Calculated properties

## trigonal Sn4NbS2Se8 (P-3m1), at p = 6 GPa
PBE+D3(BJ) results
lattice constant a: 3.646 Å
lattice constant c: 27.85 Å
density: 6.543 g/cm³
mean distance to the nearest neighbour: 2.628 Å
mean distance from the Nb site to its 6 nearest neighbours: 2.620 Å

## monoclinic GaIn3O6 (Cm)
DFT (PBEsol) results
remark: doubtful: it includes the strain energy of another functional's geometry
formation energy: -1.6 eV/atom

## D03 Fe3Al
DFT (PBE) results
volume: 12 Å³/atom

## trigonal Hg6SSe3Te2 (P3m1)
Stillinger-Weber (force field) results
volume: 29 Å³/atom

## rhombohedral Ga8P7As (R3), (0001) plane strained biaxially by +1%
HSE06@PBE results
remark: doubtful: the step to a band edge, which was taken from another method's bands, may not hold here
calculated band gap: 0.3 eV

## cubic Cd2Bi (Fd-3m)
PET-OMat-S (machine-learned potential) results
volume: 26 Å³/atom

## WMoS3Se (Cm)
PBE+D3(BJ) results
calculated smallest direct gap: 1.308 eV

## wurtzite MnN, (0001) plane strained biaxially by +1%
CHGNet 0.3.0 (machine-learned potential) results
volume: 10 Å³/atom

## Na2TaNbO6 (P4/mmm)
MACE-MPA-0 (machine-learned potential) results
remark: without LO-TO splitting
highest zone-center phonon frequency: 883 cm-1

## rhombohedral VGe2Sb (R3m), (0001) plane strained biaxially by +2.4%
DFT-LDA results
volume: 19 Å³/atom

## trigonal GeSSe (P3m1), (0001) plane strained biaxially by -1.6%
SevenNet-l3i5+D3(BJ) (machine-learned potential) results
volume: 20 Å³/atom

## hexagonal CdTe (P6_422)
PET-MAD-S 1.6 (machine-learned potential) results
volume: 31 Å³/atom
observed: CdTe (F-43m): volume 34.01 Å³/atom (diffraction)

## cubic VPtSi (F-43m)
PET-OMat-S (machine-learned potential) results
lowest optical phonon at the zone centre (negative if imaginary): 231.5 cm⁻¹

## orthorhombic HfZrNb2O8 (C222)
SevenNet-l3i5 (machine-learned potential) results
volume: 14 Å³/atom

## tetragonal Pb2FeTaO6 (P4/mmm), (001) plane strained biaxially by +0.8%
DFT (PBEsol) results
remark: not the ground state
volume: 13 Å³/atom

## trigonal Cd3Be3SSe5 (P3m1)
PBEsol+D3 results
hole mass (harmonic mean over directions): 0.399 m_e

## hexagonal ZrTi5 (P-6m2), under uniaxial strain of +3% in the [11-20] direction
DFT (PBEsol) results
calculated band gap: 0.0 eV

## tetragonal InAlSb2 (P-4m2), (001) plane strained biaxially by -0.75%
DFT-LDA results
energy relative to the unstrained cell: 0.811 meV/atom
mean in-plane stress, positive in tension: -0.552 GPa

## SnS2, atomically thin sheet
DFT (PBEsol) results
mean in-plane Young's modulus of the sheet: 70.47 N/m

## Ga2PSb (P3m1)
PET-OMAD-S (machine-learned potential) results
volume: 24 Å³/atom

## anatase HfO2 (I4_1/amd)
PW91 results
calculated smallest direct gap: 4.723 eV
observed: HfO2 (phase not stated): smallest direct gap 5.9 eV

## trigonal V2S2SeTe (P3m1)
PBE+D3(BJ) results
density: 5.531 g/cm³
mean distance to the nearest neighbour: 2.449 Å
lattice constant a: 3.247 Å
lattice constant c: 12.25 Å
mean distance from the V site to its 6 nearest neighbours: 2.471 Å

## tetragonal CsWN2F (P4/mmm)
PET-MAD-S 1.6 (machine-learned potential) results
volume: 14 Å³/atom

## delafossite CuTaN2 (R-3m)
r2SCAN meta-GGA results
lattice constant a: 3.143 Å
lattice constant c: 17.43 Å
density: 9.104 g/cm³
mean distance to the nearest neighbour: 1.912 Å
observed: a = 3.136, c = 17.438 Å (293 K, diffraction)